Al3P2As in C222
functional: DFT-HSE06
calculated largest eigenvalue gap in the neighborhood of the Fermi level: 2.037 eV
calculated HOMO-LUMO gap: 2.037 eV

ZrTiSiGe in Pm, neutral C interstitial, 32-atom cell
functional: DFT-PBEsol
density of states within about 0.4 eV of the Fermi energy: 0.397 states/eV per atom

alpha-Ti in P63/mmc, (11-20) surface, 10.3 Å film
functional: DFT-PBEsol
remark: doubtful: it includes the strain energy of another functional's geometry
surface energy σ: 2.24 J/m^2
measured: Ti (P63/mmc): mean surface energy = 1.7 J/m²

MgZnTe2 in P3m1, under -0.8% of biaxial strain in the (0001) plane
functional: DFT (LDA)
calculated largest eigenvalue gap in the neighborhood of the Fermi level: 1.262 eV
calculated HOMO-LUMO gap: 1.262 eV

CaInAlO4 in R3m, (11-20) surface, 6.8 Å film
functional: DFT-PBE
calculated electronic band gap: 2.13 eV

Mo1 N1 (101̄0) surface in P6₃/mmc, No. 194, 12.4 Å thick layer
functional: DFT-PBEsol
vacuum work function: 4.66 eV
measured: Mo1 N1 (phase not stated): work function = 5.33 eV (capacitor top electrode material)

B20 CoSi in P213, neutral Si-on-Co antisite, 32-atom cell, Co-rich
functional: DFT (LDA)
remark: doubtful: it includes the strain energy of another functional's geometry
formation enthalpy: 4.85 eV

alpha-CsCl in Pm-3m, (110) surface, 5.8 Å film
functional: HSE06@PBE
calculated electronic band gap: 5.59 eV
measured: bulk CsCl (CsCl type, Pm-3m): band gap = 8.3 eV (mostly low-temperature values)

Mo1 Se2 Te2 Ti1, free-standing 2D crystal
functional: DFT-PBE
valence band maximum below the vacuum level: 5.06 eV

Er1 Se1 Te1 Tl1 in R3m, No. 160
functional: MACE-MPA-0 (machine-learned potential)
incompressibility: 34 GPa

1T-TiSe₂, free-standing 2D crystal, 1 monolayer
functional: PET-MAD-S 1.6 (machine-learned potential)
remark: doubtful: it includes the strain energy of another functional's geometry
ΔH_f: -1.27 eV per atom

Cl1 Sb1 Sn2 in R3̄m, No. 166, S_Cl, sublattice concentration 1/7
functional: DFT-PBE
energy of substitution: 0.60 eV

ferroelectric LiNbO₃
functional: DFT-PBE
average volume per atom: 10.9 Å³ per atom
measured: volume = 10.55 Å³/atom (diffraction)

As2 Pt1 in P3̄m1, No. 164
functional: DFT-PBE
average volume per atom: 19.0 Å³ per atom
measured: As2 Pt1 (Pa-3): volume = 17.70 Å³/atom (diffraction)

orthorhombic PtSi (100) surface in Pnma, No. 62, 8.5 Å thick layer
functional: RPBE
density of states within about 0.2 eV of the Fermi energy: 0.333 states/eV per atom

Pt3 Ru1 Si4 Zr4 in Pm, No. 6, Sb_Si (site 2 of 4), sublattice concentration 1/8
functional: DFT-PBE
density of states within about 0.4 eV of the Fermi energy: 0.477 states/eV per atom

alpha-cristobalite SiO₂ (001) surface in P4₃2₁2, No. 96, 15.5 Å thick layer
functional: DFT (LDA)
calculated electronic band gap: 3.75 eV
measured: bulk SiO2 (phase not stated): band gap = 8.6 eV (bulk)

C2 Si1 W1 in R3m, No. 160, neutral Si_C (4-fold site), 28 atoms/cell
functional: SCAN
density of states within about 0.4 eV of the Fermi energy: 0.408 states/eV per atom

C54 TiGe₂ (010) surface, 13.0 Å thick layer
functional: PBE+rVV10L
density of states within about 0.2 eV of the Fermi energy: 0.486 states/eV per atom

zinc-blende Si₀.₅Ge₀.₅
functional: vdW-DF-cx
average volume per atom: 22.0 Å³ per atom

Cd2 Hg1 S2 Se1 (112̄0) surface in P3m1, No. 156, 4.2 Å thick layer
functional: DFT-PBEsol
surface energy σ: 0.28 J/m^2

delafossite PdCoO₂ (112̄0) surface, 8.4 Å thick layer
functional: DFT-PBEsol
average nearest-neighbor distance: 1.885 Å
film thickness measured between the outermost atomic centers: 7.002 Å
shortest nearest-neighbor distance: 1.825 Å

As1 In3 P2 in C222, No. 21
functional: DFT-r2SCAN
calculated largest eigenvalue gap in the neighborhood of the Fermi level: 0.515 eV
calculated HOMO-LUMO gap: 0.515 eV

B2 NiAl in Pm-3m, Co substituting for Ni, 1 in 16
functional: DFT-PBE
density of states within about 0.4 eV of the Fermi energy: 0.453 states/eV per atom

ordered Mg₀.₅Cd₀.₂₅Zn₀.₂₅O (110) surface in P4mm, No. 99, 8.8 Å thick layer
functional: DFT-PBE
remark: doubtful: it includes the strain energy of another functional's geometry
surface energy σ: 0.58 J/m^2

Ti6InAlC2 in P4/mmm, Si substituting for Al, 1 in 4
functional: DFT-PBEsol
unit cell dimension a: 4.162 Å
cell length c: 8.312 Å
average of the 12 shortest interatomic distances from the doping site: 2.852 Å
atomic volume change ΔΩ/Ω_0: -0.612 %

Mg4Al3InP4O20 in P1
functional: DFT-PBEsol
remark: doubtful: the cell and its end members may not have kept one structure
enthalpy of mixing ΔH_mix from the P21/c end members MgAlPO₅ and MgInPO₅: 10.90 meV/atom

Cd2 Mg1 O3 in P3m1, No. 156
functional: DFT-HSE06
calculated minimum direct band gap: 1.607 eV

ordered Ca₀.₅Ba₀.₅Hf₀.₅Zr₀.₅O₃ in Pm, No. 6
functional: SevenNet-0 (machine-learned potential)
highest zone-center phonon frequency of the computed cell: 756.8 cm^-1

ordered GaAs₀.₇₅Sb₀.₂₅ in Pmm2, No. 25
functional: rSCAN
harmonic average of the effective mass of holes over crystal directions: 0.089 m₀

Al1 Ga2 P3 (010) surface in Imm2, No. 44, 11.7 Å thick layer
functional: r2SCAN+D3(BJ)
surface energy σ: 1.04 J/m^2

bcc Sr (001) surface, 11.7 Å thick layer
functional: DFT-r2SCAN
average nearest-neighbor distance: 4.183 Å
film thickness measured between the outermost atomic centers: 9.798 Å
shortest nearest-neighbor distance: 4.157 Å